Computed values

A neutral Cd-on-Zn antisite (next to 1 Se and 3 Te) in Cd2Zn2SeTe3 in Pm (32-atom cell) was studied in HSE06, where its calculated width of the largest electronic gap close to E_F equals 1.663 eV and its calculated energy of the lowest unoccupied state relative to the highest occupied state equals 1.663 eV.
In2Al2P3As in P3m1 was studied in HSE06, where its calculated width of the largest electronic gap close to E_F equals 2.177 eV and its calculated energy of the lowest unoccupied state relative to the highest occupied state equals 2.177 eV.
Cl_Se (site 2 of 6) in a sheet of ScBi2SbSe6 (1 of 24 replaced) was studied in HSE06, where its calculated width of the largest electronic gap close to E_F equals 1.292 eV and its calculated energy of the lowest unoccupied state relative to the highest occupied state equals 0.000 eV.
Zr2FePtSb2 in I-42d was studied in HSE06, where its calculated width of the largest electronic gap close to E_F equals 1.547 eV and its calculated energy of the lowest unoccupied state relative to the highest occupied state equals 1.547 eV.
P_i^0 in In5N2P3 in Cm (simulation box of 30 atoms) was studied in mTASK, where its calculated width of the largest electronic gap close to E_F equals 0.497 eV and its calculated energy of the lowest unoccupied state relative to the highest occupied state equals 0.000 eV.
Se_Zn in ZnSiO3 ilmenite (1 of 8 replaced) was studied in SCAN+rVV10, where its calculated width of the largest electronic gap close to E_F equals 2.474 eV and its calculated energy of the lowest unoccupied state relative to the highest occupied state equals 2.474 eV.
Within HSE06, K4BaU3O12 in Im-3m is found to have a calculated width of the largest electronic gap close to E_F of 3.924 eV and a calculated energy of the lowest unoccupied state relative to the highest occupied state of 3.924 eV.
Within revPBE0, Y3Sc2GaN6 in Cm is found to have a calculated width of the largest electronic gap close to E_F of 2.418 eV and a calculated energy of the lowest unoccupied state relative to the highest occupied state of 2.418 eV.
Within vdW-DF3-opt2, Ba3In2O5Se in P4/mmm is found to have a calculated width of the largest electronic gap close to E_F of 0.364 eV and a calculated energy of the lowest unoccupied state relative to the highest occupied state of 0.364 eV.
Within evGW0@r²SCAN, Ag2H2OFI in P21 is found to have a calculated width of the largest electronic gap close to E_F of 2.699 eV and a calculated energy of the lowest unoccupied state relative to the highest occupied state of 2.699 eV.
Within PBEsol+D3(BJ), a neutral Ba interstitial in BaLa2O4 in Cmcm (28-atom cell) is found to have a calculated width of the largest electronic gap close to E_F of 2.265 eV and a calculated energy of the lowest unoccupied state relative to the highest occupied state of 0.000 eV.
Within DSH, BaTiAs2O8 in C2/m is found to have a calculated width of the largest electronic gap close to E_F of 6.392 eV and a calculated energy of the lowest unoccupied state relative to the highest occupied state of 6.392 eV.
Within HISS, Sn_Hf (12-fold site) in a sheet of HfSTe (1 of 12 replaced) (remark: doubtful) is found to have a calculated width of the largest electronic gap close to E_F of 0.305 eV and a calculated energy of the lowest unoccupied state relative to the highest occupied state of 0.305 eV.
Within HISS, In2GaAs2Sb in Pmm2 is found to have a calculated width of the largest electronic gap close to E_F of 0.598 eV and a calculated energy of the lowest unoccupied state relative to the highest occupied state of 0.598 eV.
Within r²SCAN, Ge_As in a sheet of AsP (12.5% Ge-doped) is found to have a calculated width of the largest electronic gap close to E_F of 0.829 eV and a calculated energy of the lowest unoccupied state relative to the highest occupied state of 0.777 eV.
MgCdZnS3 in Cm was studied in PBEsol, where its calculated width of the largest electronic gap close to E_F equals 1.957 eV and its calculated energy of the lowest unoccupied state relative to the highest occupied state equals 1.957 eV.
Within DD-r²SCANH, Mg2Cd3S4Te in I-4m2 is found to have a calculated width of the largest electronic gap close to E_F of 2.352 eV and a calculated energy of the lowest unoccupied state relative to the highest occupied state of 2.352 eV.
Pb_Li (site 2 of 5) in Li4TeO5 in P-1 (1 of 16 replaced) was studied in HSE06, where its calculated width of the largest electronic gap close to E_F equals 3.153 eV and its calculated energy of the lowest unoccupied state relative to the highest occupied state equals 0.000 eV.
Ti_Ge^0 (site 2 of 2) in HfTiGe2O8 in Imm2 (simulation box of 24 atoms) was studied in r²SCAN+D3(BJ), where its calculated width of the largest electronic gap close to E_F equals 2.309 eV and its calculated energy of the lowest unoccupied state relative to the highest occupied state equals 2.309 eV.
Within HSE06, ordered Cd0.75Zn0.25Te in Pm is found to have a calculated width of the largest electronic gap close to E_F of 1.589 eV and a calculated energy of the lowest unoccupied state relative to the highest occupied state of 1.589 eV.
Within HSE06, Pd_Se^0 (3-fold site) in a sheet of Pd2Se3 (simulation box of 20 atoms) is found to have a calculated width of the largest electronic gap close to E_F of 0.922 eV and a calculated energy of the lowest unoccupied state relative to the highest occupied state of 0.922 eV.
A neutral As-on-Al antisite (site 2 of 8) in Al8PAs5Sb2 in Pm (48-atom cell) was studied in MS-B86bl, where its calculated width of the largest electronic gap close to E_F equals 0.570 eV and its calculated energy of the lowest unoccupied state relative to the highest occupied state equals 0.570 eV.
Within HSE06, Mg substituting for Ta in beta-TaNO in P21/c (1 in 8) (remark: doubtful: the cells may be in different spin or electronic states, so their differences needn't come from the stated change) is found to have a calculated width of the largest electronic gap close to E_F of 1.464 eV and a calculated energy of the lowest unoccupied state relative to the highest occupied state of 1.464 eV. In the lab, undoped TaNO (P21/c) shows a band gap of 2.5 eV (approximate value).
Ba2H3Br in P-3m1 was studied in OFR2, where its calculated width of the largest electronic gap close to E_F equals 2.394 eV and its calculated energy of the lowest unoccupied state relative to the highest occupied state equals 2.394 eV.
V_O^0 in KBa2O6I in R-3 (simulation box of 30 atoms) was studied in SCAN0, where its calculated width of the largest electronic gap close to E_F equals 4.439 eV and its calculated energy of the lowest unoccupied state relative to the highest occupied state equals 4.439 eV.
Within optB86b-vdW, Ti_Ga in GaS in R-3m (7.14% Ti-doped) (remark: doubtful) is found to have a calculated width of the largest electronic gap close to E_F of 0.657 eV. In experiments on GaS (3-layer polytype, R-3m), the band gap is 2.55 eV (film, room-temperature photoluminescence).
H_i^0 in RbScCr2O8 in C2/m (simulation box of 48 atoms) was studied in HSE06+SOC (remark: doubtful), where its calculated width of the largest electronic gap close to E_F equals 2.388 eV.
In_Ge in GeO2 in Ama2 (1 of 12 replaced) was studied in HSE06, where its calculated width of the largest electronic gap close to E_F equals 3.007 eV, its calculated energy of the lowest unoccupied state relative to the highest occupied state equals 2.021 eV, its total spin moment m_s of the cell equals 1 μ_B and its highest spin magnetic moment among all atomic sites equals 0.806 μ_B. In the lab, undoped GeO2 (rutile, P42/mnm) shows a band gap of 4.68 eV.
Within GW (G0W0 from r²SCAN), CdCN2 in R-3m is found to have a calculated width of the largest electronic gap close to E_F of 3.805 eV and a calculated energy of the lowest unoccupied state relative to the highest occupied state of 3.805 eV.
Within HSE06, Bi_i^0 in CuBiMo2O8 in P1 (simulation box of 36 atoms) (remark: doubtful: the cell isn't fully relaxed) is found to have a calculated width of the largest electronic gap close to E_F of 1.654 eV, a calculated energy of the lowest unoccupied state relative to the highest occupied state of 1.654 eV, a total spin moment m_s of the cell of 3 μ_B and a highest spin magnetic moment among all atomic sites of 0.530 μ_B.
Within HISS, Mn substituting for Zn in stannite Cu2ZnGeSe4 in I-42m (1 in 4) is found to have a calculated width of the largest electronic gap close to E_F of 1.429 eV, a calculated energy of the lowest unoccupied state relative to the highest occupied state of 1.429 eV, a total spin moment m_s of the cell of 5 μ_B and a highest spin magnetic moment among all atomic sites of 4.575 μ_B. Experimentally, undoped Cu2ZnGeSe4 (tetragonal) has a band gap of 1.63 eV.
Hf_Ti^0 in Hf2TiN2O3 in Amm2 (simulation box of 48 atoms) was studied in HISS, where its calculated width of the largest electronic gap close to E_F equals 3.990 eV and its calculated energy of the lowest unoccupied state relative to the highest occupied state equals 3.990 eV.